Task: estimate the r2SCAN, harmonic result for spinel ZnIn$_2$O$_4$.
Answer: min ω$_{opt}$(Γ) (r2SCAN, < 0 if imaginary) 80 cm-1, highest zone-centre mode frequency from r²SCAN, neglecting LO–TO splitting 596 cm-1, min. cell-doubling phonon freq. (r2SCAN, imaginary as negative) 72 cm-1, max. imag. phonon freq. (r2SCAN, listed as negative, 0 if none) 0 cm-1, highest phonon frequency calculated with r2SCAN 596 cm-1 and first moment of the normalized r2SCAN phonon density of states 320 cm-1

Q: What does r2SCAN, harmonic give for Ca5Ni2Sb (I4/mcm)?
A: The min ω$_{opt}$(Γ) (r2SCAN, < 0 if imaginary) is 74 cm-1, the highest zone-centre mode frequency from r²SCAN, neglecting LO–TO splitting is 241 cm-1, the min. cell-doubling phonon freq. (r2SCAN, imaginary as negative) is 39 cm-1, the max. imag. phonon freq. (r2SCAN, listed as negative, 0 if none) is 0 cm-1, the highest phonon frequency calculated with r2SCAN is 241 cm-1 and the first moment of the normalized r2SCAN phonon density of states is 133 cm-1.

When SiO2 (P41212) is measured, the highest zone-centre phonon is 1196 cm⁻¹ (powder, infrared spectroscopy).
Task: estimate the r2SCAN, harmonic result for α-cristobalite SiO$_2$ (P4$_1$2$_1$2, tetragonal).
Answer: min ω$_{opt}$(Γ) (r2SCAN, < 0 if imaginary) 48 cm-1, highest zone-centre mode frequency from r²SCAN, neglecting LO–TO splitting 1199 cm-1, min. cell-doubling phonon freq. (r2SCAN, imaginary as negative) 40 cm-1, max. imag. phonon freq. (r2SCAN, listed as negative, 0 if none) 0 cm-1, highest phonon frequency calculated with r2SCAN 1247 cm-1 and first moment of the normalized r2SCAN phonon density of states 566 cm-1

Q: What does r2SCAN, harmonic give for CaSc$_2$Au$_3$ (P4/mmm, tetragonal)?
A: The min ω$_{opt}$(Γ) (r2SCAN, < 0 if imaginary) is 48 cm-1, the highest zone-centre mode frequency from r²SCAN, neglecting LO–TO splitting is 225 cm-1, the min. cell-doubling phonon freq. (r2SCAN, imaginary as negative) is 14 cm-1, the max. imag. phonon freq. (r2SCAN, listed as negative, 0 if none) is 0 cm-1, the highest phonon frequency calculated with r2SCAN is 250 cm-1 and the first moment of the normalized r2SCAN phonon density of states is 120 cm-1.

Task: estimate the r2SCAN, harmonic result for Li$_4$YAs$_2$ (R$\bar{3}$m, rhombohedral).
Answer: min ω$_{opt}$(Γ) (r2SCAN, < 0 if imaginary) 113 cm-1, highest zone-centre mode frequency from r²SCAN, neglecting LO–TO splitting 481 cm-1, min. cell-doubling phonon freq. (r2SCAN, imaginary as negative) 55 cm-1, max. imag. phonon freq. (r2SCAN, listed as negative, 0 if none) 0 cm-1, highest phonon frequency calculated with r2SCAN 490 cm-1 and first moment of the normalized r2SCAN phonon density of states 258 cm-1

Task: estimate the r2SCAN, harmonic result for Hg$_3$BeS$_4$ (I$\bar{4}$2m, tetragonal) (element: Hg).
Answer: min ω$_{opt}$(Γ) (r2SCAN, < 0 if imaginary) 28 cm-1, highest zone-centre mode frequency from r²SCAN, neglecting LO–TO splitting 490 cm-1, min. cell-doubling phonon freq. (r2SCAN, imaginary as negative) 22 cm-1, max. imag. phonon freq. (r2SCAN, listed as negative, 0 if none) 0 cm-1, highest phonon frequency calculated with r2SCAN 513 cm-1 and first moment of the normalized r2SCAN phonon density of states 202 cm-1

Q: What does r2SCAN, harmonic give for MnFe$_8$ (R$\bar{3}$, rhombohedral)?
A: The min ω$_{opt}$(Γ) (r2SCAN, < 0 if imaginary) is 149 cm-1, the highest zone-centre mode frequency from r²SCAN, neglecting LO–TO splitting is 278 cm-1, the min. cell-doubling phonon freq. (r2SCAN, imaginary as negative) is 91 cm-1, the max. imag. phonon freq. (r2SCAN, listed as negative, 0 if none) is 0 cm-1, the highest phonon frequency calculated with r2SCAN is 295 cm-1 and the first moment of the normalized r2SCAN phonon density of states is 201 cm-1.

Experimentally, BaBiO3 (monoclinic distorted perovskite, C2/m) has a highest zone-centre phonon of 570 cm⁻¹ (Raman scattering).
Q: What does r2SCAN, harmonic give for cubic perovskite BaBiO$_3$?
A: The min ω$_{opt}$(Γ) (r2SCAN, < 0 if imaginary) is 59 cm-1, the highest zone-centre mode frequency from r²SCAN, neglecting LO–TO splitting is 439 cm-1, the min. cell-doubling phonon freq. (r2SCAN, imaginary as negative) is -295 cm-1, the max. imag. phonon freq. (r2SCAN, listed as negative, 0 if none) is -295 cm-1, the highest phonon frequency calculated with r2SCAN is 533 cm-1 and the ω$_{tilt}$ of the octahedra in r2SCAN (< 0 if imaginary) is -121 cm-1.

Task: estimate the r2SCAN, harmonic result for Ca$_5$NbN$_5$ (Pbcm, orthorhombic).
Answer: min ω$_{opt}$(Γ) (r2SCAN, < 0 if imaginary) 44 cm-1, highest zone-centre mode frequency from r²SCAN, neglecting LO–TO splitting 806 cm-1, min. cell-doubling phonon freq. (r2SCAN, imaginary as negative) 27 cm-1, max. imag. phonon freq. (r2SCAN, listed as negative, 0 if none) 0 cm-1, highest phonon frequency calculated with r2SCAN 808 cm-1 and first moment of the normalized r2SCAN phonon density of states 314 cm-1

Task: estimate the r2SCAN, harmonic result for Y$_2$TiO$_5$ (Pnma, orthorhombic).
Answer: min ω$_{opt}$(Γ) (r2SCAN, < 0 if imaginary) 88 cm-1, highest zone-centre mode frequency from r²SCAN, neglecting LO–TO splitting 681 cm-1, min. cell-doubling phonon freq. (r2SCAN, imaginary as negative) 63 cm-1, max. imag. phonon freq. (r2SCAN, listed as negative, 0 if none) 0 cm-1, highest phonon frequency calculated with r2SCAN 699 cm-1 and first moment of the normalized r2SCAN phonon density of states 353 cm-1

Task: estimate the r2SCAN+rVV10, harmonic result for ordered Cd$_{0.8}$Zn$_{0.2}$Te (R3m, rhombohedral) (element: Te).
Answer: min ω$_{opt}$(Γ) (r2SCAN, < 0 if imaginary) 21 cm-1, highest zone-centre mode frequency from r²SCAN, neglecting LO–TO splitting 185 cm-1, min. cell-doubling phonon freq. (r2SCAN, imaginary as negative) 12 cm-1, max. imag. phonon freq. (r2SCAN, listed as negative, 0 if none) 0 cm-1, highest phonon frequency calculated with r2SCAN 189 cm-1 and first moment of the normalized r2SCAN phonon density of states 105 cm-1

Task: estimate the r2SCAN, harmonic result for CaNiIn2 (Cmcm) (element: In).
Answer: min ω$_{opt}$(Γ) (r2SCAN, < 0 if imaginary) 77 cm-1, highest zone-centre mode frequency from r²SCAN, neglecting LO–TO splitting 191 cm-1, min. cell-doubling phonon freq. (r2SCAN, imaginary as negative) 48 cm-1, max. imag. phonon freq. (r2SCAN, listed as negative, 0 if none) 0 cm-1, highest phonon frequency calculated with r2SCAN 198 cm-1 and first moment of the normalized r2SCAN phonon density of states 130 cm-1

Q: What does r2SCAN, harmonic give for RaCa$_2$O$_3$ (P$\bar{3}$m1, trigonal)?
A: The min ω$_{opt}$(Γ) (r2SCAN, < 0 if imaginary) is 71 cm-1, the highest zone-centre mode frequency from r²SCAN, neglecting LO–TO splitting is 483 cm-1, the min. cell-doubling phonon freq. (r2SCAN, imaginary as negative) is 37 cm-1, the max. imag. phonon freq. (r2SCAN, listed as negative, 0 if none) is 0 cm-1, the highest phonon frequency calculated with r2SCAN is 504 cm-1 and the first moment of the normalized r2SCAN phonon density of states is 228 cm-1.

Task: estimate the r2SCAN, harmonic result for YAu$_2$Zn$_3$ (P6/mmm, hexagonal) (element: Zn).
Answer: min ω$_{opt}$(Γ) (r2SCAN, < 0 if imaginary) 36 cm-1, highest zone-centre mode frequency from r²SCAN, neglecting LO–TO splitting 233 cm-1, min. cell-doubling phonon freq. (r2SCAN, imaginary as negative) 42 cm-1, max. imag. phonon freq. (r2SCAN, listed as negative, 0 if none) 0 cm-1, highest phonon frequency calculated with r2SCAN 246 cm-1 and first moment of the normalized r2SCAN phonon density of states 116 cm-1

Q: What does r2SCAN+rVV10, harmonic give for monoclinic Sb2OSeS (C2/m)?
A: The min ω$_{opt}$(Γ) (r2SCAN, < 0 if imaginary) is 29 cm-1, the highest zone-centre mode frequency from r²SCAN, neglecting LO–TO splitting is 610 cm-1, the min. cell-doubling phonon freq. (r2SCAN, imaginary as negative) is -6 cm-1 and the highest phonon frequency calculated with r2SCAN is 641 cm-1.

Q: What does r2SCAN, harmonic give for Rb$_3$Tl$_3$Bi$_2$ (Cmcm, orthorhombic)?
A: The min ω$_{opt}$(Γ) (r2SCAN, < 0 if imaginary) is 11 cm-1, the highest zone-centre mode frequency from r²SCAN, neglecting LO–TO splitting is 106 cm-1, the min. cell-doubling phonon freq. (r2SCAN, imaginary as negative) is 2 cm-1, the max. imag. phonon freq. (r2SCAN, listed as negative, 0 if none) is 0 cm-1, the highest phonon frequency calculated with r2SCAN is 109 cm-1 and the first moment of the normalized r2SCAN phonon density of states is 55 cm-1.

Q: What does r2SCAN, harmonic give for BaPdGe$_2$ (Cmcm, orthorhombic)?
A: The min ω$_{opt}$(Γ) (r2SCAN, < 0 if imaginary) is 74 cm-1, the highest zone-centre mode frequency from r²SCAN, neglecting LO–TO splitting is 204 cm-1, the min. cell-doubling phonon freq. (r2SCAN, imaginary as negative) is 38 cm-1, the max. imag. phonon freq. (r2SCAN, listed as negative, 0 if none) is 0 cm-1, the highest phonon frequency calculated with r2SCAN is 207 cm-1 and the first moment of the normalized r2SCAN phonon density of states is 114 cm-1.

Task: estimate the r2SCAN, harmonic result for La$_4$O$_4$S$_3$ (Amm2, orthorhombic).
Answer: min ω$_{opt}$(Γ) (r2SCAN, < 0 if imaginary) 71 cm-1, highest zone-centre mode frequency from r²SCAN, neglecting LO–TO splitting 497 cm-1, min. cell-doubling phonon freq. (r2SCAN, imaginary as negative) 32 cm-1, max. imag. phonon freq. (r2SCAN, listed as negative, 0 if none) 0 cm-1, highest phonon frequency calculated with r2SCAN 539 cm-1 and first moment of the normalized r2SCAN phonon density of states 238 cm-1

Q: What does r2SCAN, harmonic give for AgIn2SbTe2 (I-4m2)?
A: The min ω$_{opt}$(Γ) (r2SCAN, < 0 if imaginary) is 30 cm-1, the highest zone-centre mode frequency from r²SCAN, neglecting LO–TO splitting is 177 cm-1, the min. cell-doubling phonon freq. (r2SCAN, imaginary as negative) is 24 cm-1, the highest phonon frequency calculated with r2SCAN is 187 cm-1, the first moment of the normalized r2SCAN phonon density of states is 105 cm-1 and the edge wavenumber ratio ν$_{high}$/ν$_{low}$ for the first gap in the r2SCAN lattice vibration spectrum (1 in the absence of a gap) is 1.06.

Q: What does r2SCAN+rVV10, harmonic give for In$_2$TiF$_6$ (P$\bar{3}$m1, trigonal)?
A: The min ω$_{opt}$(Γ) (r2SCAN, < 0 if imaginary) is -35 cm-1, the highest zone-centre mode frequency from r²SCAN, neglecting LO–TO splitting is 609 cm-1, the min. cell-doubling phonon freq. (r2SCAN, imaginary as negative) is -38 cm-1, the max. imag. phonon freq. (r2SCAN, listed as negative, 0 if none) is -38 cm-1 and the highest phonon frequency calculated with r2SCAN is 670 cm-1.

Q: What does r2SCAN+rVV10, harmonic give for P$_2$H (C2/m, monoclinic)?
A: The min ω$_{opt}$(Γ) (r2SCAN, < 0 if imaginary) is 84 cm-1, the highest zone-centre mode frequency from r²SCAN, neglecting LO–TO splitting is 2319 cm-1, the min. cell-doubling phonon freq. (r2SCAN, imaginary as negative) is 42 cm-1, the max. imag. phonon freq. (r2SCAN, listed as negative, 0 if none) is 0 cm-1, the highest phonon frequency calculated with r2SCAN is 2321 cm-1 and the first moment of the normalized r2SCAN phonon density of states is 592 cm-1.

Q: What does r2SCAN, harmonic give for Sr$_4$Ti$_3$O$_{10}$ (I4/mmm, tetragonal)?
A: The min ω$_{opt}$(Γ) (r2SCAN, < 0 if imaginary) is 52 cm-1, the highest zone-centre mode frequency from r²SCAN, neglecting LO–TO splitting is 737 cm-1, the min. cell-doubling phonon freq. (r2SCAN, imaginary as negative) is 12 cm-1, the max. imag. phonon freq. (r2SCAN, listed as negative, 0 if none) is 0 cm-1, the highest phonon frequency calculated with r2SCAN is 831 cm-1 and the first moment of the normalized r2SCAN phonon density of states is 310 cm-1.

Task: estimate the r2SCAN, harmonic result for AgCuHgSiS$_4$ (Pc, monoclinic).
Answer: min ω$_{opt}$(Γ) (r2SCAN, < 0 if imaginary) 29 cm-1, highest zone-centre mode frequency from r²SCAN, neglecting LO–TO splitting 511 cm-1, min. cell-doubling phonon freq. (r2SCAN, imaginary as negative) 26 cm-1, max. imag. phonon freq. (r2SCAN, listed as negative, 0 if none) 0 cm-1, highest phonon frequency calculated with r2SCAN 527 cm-1 and first moment of the normalized r2SCAN phonon density of states 208 cm-1

Q: What does r2SCAN, harmonic give for ScAlCO (R$\bar{3}$m, rhombohedral)?
A: The min ω$_{opt}$(Γ) (r2SCAN, < 0 if imaginary) is 136 cm-1, the highest zone-centre mode frequency from r²SCAN, neglecting LO–TO splitting is 759 cm-1, the min. cell-doubling phonon freq. (r2SCAN, imaginary as negative) is 83 cm-1, the max. imag. phonon freq. (r2SCAN, listed as negative, 0 if none) is 0 cm-1, the highest phonon frequency calculated with r2SCAN is 787 cm-1 and the first moment of the normalized r2SCAN phonon density of states is 420 cm-1.